Computed values

Q: What does DFT (PBEsol) give for trigonal Te in P3121?
A: The calculated minimum vertical band gap is 0.183 eV.
Experiment gives it a band gap of 0.32 eV (300 K, direct).

Task: estimate the mBJ result for t-selenium (-3.6% biaxial strain in the (10-10) plane, other dimensions held).
Answer: calculated minimum vertical band gap 1.025 eV
In the lab, unstrained Se (P3221) shows a smallest direct gap of 1.95 eV (at an unstated temperature).

Q: What does HSE06@PBE give for niobium pentoxide (Nb2O5) in Pbam, orthorhombic?
A: The calculated minimum vertical band gap is 4.402 eV.
Experimentally, Nb2O5 (orthorhombic, Pbam) has a band gap of 3.5 eV.

Task: estimate the RPBE result for bismuth scandate (BiScO3) in R3c, rhombohedral.
Answer: calculated minimum vertical band gap 3.185 eV

Task: estimate the DFT (PBEsol) result for Al4PAs2Sb in Pmm2, orthorhombic.
Answer: calculated minimum vertical band gap 0.670 eV

Q: What does AM05 give for cubic lanthanum aluminate (on the lattice of YAlO3)?
A: The calculated minimum vertical band gap is 3.595 eV.
Experimentally, unstrained LaAlO3 (R-3c) has a band gap of 5.6 eV (single crystal, optical measurement).

Task: estimate the DFT (PBE) result for half-Heusler LuNiSb in F-43m.
Answer: calculated minimum vertical band gap 1.104 eV

Task: estimate the HSE06@PBE result for B1 cesium iodide.
Answer: calculated minimum vertical band gap 4.812 eV
Experiment gives CsI (CsCl type, Pm-3m) a band gap of 6.1 eV (mostly low-temperature values).

Task: estimate the HSE06@PBE result for ordered InSe0.5S0.5 in R3m, rhombohedral (+0.75% biaxial strain in the (0001) plane) (remark: doubtful: the step to a band edge, which was taken from another method's bands, may not hold here).
Answer: calculated minimum vertical band gap 0.735 eV

Task: estimate the mBJ result for SnGe2SiO8 in Pmmm, orthorhombic (+0.75% biaxial strain in the (001) plane).
Answer: calculated minimum vertical band gap 2.865 eV

Q: What does r2SCAN meta-GGA give for ordered Si0.125Ge0.875 in P-43m, cubic (+1.6% biaxial strain in the (111) plane) (remark: doubtful: the gap is so narrow that the bands may be crossed or inverted)?
A: The calculated minimum vertical band gap is 0.295 eV.

Q: What does DFT-LDA give for CdI2-type nickel dioxide (+1.5% biaxial strain in the (0001) plane, other dimensions held)?
A: The calculated minimum vertical band gap is 0.772 eV.